DFT results

(103)-oriented ErCu2Ge2 surface (I4/mmm, #139); r²SCAN; work function 4.21 eV
BiCd2O2(AsO4) (Cmc2_1, #36); r²SCAN; ECS flatness 1.243; surface energy weighted by Wulff facet area fractions 0.66 J m-2
Ca2Ni6As5 (C2/m, #12); r²SCAN; magnetic moment per atom 0.00 μB per atom
ordered Sc0.125Ga0.875N (Cm, #8); r²SCAN; hydrogenic donor binding energy 28.1 meV; hydrogenic donor radius 24.5 Å; total (electronic + ionic) dielectric constant ε_0 for screening of a point charge 10.4
(0001)-oriented HoMn6Sn4Ge2 surface (P6/mmm, #191); RPBE; energy of adsorption of CO (GGA-RPBE) -1.10 eV; energy of adsorption of COOH (GGA-RPBE) 0.07 eV; RPBE adsorption energy difference (CO minus COOH) -1.17 eV
Nb7Ga24Pb (P4/mmm); r²SCAN; volume 16.4 A^3/atom
Ag16Hg7PdGe8S32 (P1); r²SCANh (remark: the magnetic order is undecided); maximum on-site magnetic moment 0.87 μB; μ_0M 0.02 T
γ-brass Fe2Zn11; r²SCAN; mean energy for a set of vacant lattice sites 0.54 eV
Ti3InC2 (P6_3/mmc, #194); r²SCAN; volume 13.4 A^3/atom
PrMnO4 (I4_1/amd, #141); r²SCAN+rVV10 (remark: 4f moments left out); maximum on-site magnetic moment 1.43 μB; μ_0M 0.00 T; magnetic energy difference ΔE = E_other − E_FM (lowest-energy other order) -8 meV per magnetic atom
CsSc(SeO3)2 (Pnma, #62); HSE; calculated energy band gap 5.83 eV; vs lab value: optical gap 5.2 eV (298 K, UV-vis diffuse reflectance)
Ba2CaMgAl2F14 (C2/c, #15); HSE; calculated direct band gap 9.75 eV
DyVO4 (I4_1/amd, #141); r²SCAN+rVV10 (remark: 4f levels left out); calculated energy band gap 3.33 eV; vs lab value: band gap 3.65 eV (powder, diffuse reflectance)
Ta18WGe11 (C2); r²SCAN; magnetic moment per atom 0.00 μB per atom
Cd4BeTe5 (I-4, #82), neutral tellurium monovacancy (V_Te); r²SCAN+rVV10; vacancy-induced change in total magnetic moment 0.00 μB
Mg2VN3 (Cc); r²SCAN; mass per unit volume 3.95 g/cc; energy above the lowest-energy combination of other phases 45 meV atom⁻¹; cohesive energy 4.86 eV per atom